First-principles data

rock-salt CaTe (Fm-3m)
functional: LDA
longitudinal wave velocity of the polycrystalline aggregate: 4.241 km/s
aggregate shear-wave velocity VS: 2.469 km/s
Debye temperature from elastic constants: 261.7 K

diamond-cubic Ge (Fd-3m)
functional: PET-OMat-S (machine-learned potential)
longitudinal wave velocity of the polycrystalline aggregate: 4.703 km/s
aggregate shear-wave velocity VS: 2.881 km/s
Debye temperature from elastic constants: 328.3 K
experiment: longitudinal speed of sound = 5.41 km/s, transverse speed of sound = 3.1 km/s (293 K), Debye temperature = 370 K (diamond)

Mo6AlPt (Pm-3)
functional: PBEsol
longitudinal wave velocity of the polycrystalline aggregate: 6.328 km/s
aggregate shear-wave velocity VS: 3.430 km/s
Debye temperature from elastic constants: 461.0 K

C (Fd-3m)
functional: PBE
longitudinal wave velocity of the polycrystalline aggregate: 17.95 km/s
aggregate shear-wave velocity VS: 12.18 km/s
Debye temperature from elastic constants: 2214 K
experiment: longitudinal speed of sound = 18.6 km/s (diamond), transverse speed of sound = 12.3 km/s (diamond, derived from measured elastic constants), Debye temperature = 1860 K (diamond, approximate)

cubic SrSnO3
functional: PBEsol
longitudinal wave velocity of the polycrystalline aggregate: 6.717 km/s
aggregate shear-wave velocity VS: 3.880 km/s
Debye temperature from elastic constants: 540.7 K

Pd (Fm-3m)
functional: SevenNet-0 (machine-learned potential)
longitudinal wave velocity of the polycrystalline aggregate: 4.423 km/s
aggregate shear-wave velocity VS: 1.974 km/s
Debye temperature from elastic constants: 266.1 K
experiment: longitudinal speed of sound = 4372 m/s (polycrystal, 293 K), transverse speed of sound = 1900 m/s (fcc), Debye temperature = 275 K (fcc, 298 K, calorimetric)

GaAl2PSbAs (P1)
functional: MACE-MPA-0+D3(BJ) (machine-learned potential)
longitudinal wave velocity of the polycrystalline aggregate: 5.494 km/s
aggregate shear-wave velocity VS: 2.902 km/s
Debye temperature from elastic constants: 337.3 K

zinc-blende ZnS (F-43m)
functional: PBEsol+D3(BJ)
longitudinal wave velocity of the polycrystalline aggregate: 5.941 km/s
aggregate shear-wave velocity VS: 3.028 km/s
Debye temperature from elastic constants: 378.2 K
experiment: longitudinal speed of sound = 5.31 km/s (sphalerite), transverse speed of sound = 2.776 km/s (295 K, Voigt-Reuss-Hill average of measured elastic constants), Debye temperature = 346 K (from elastic constants, from measured elastic constants)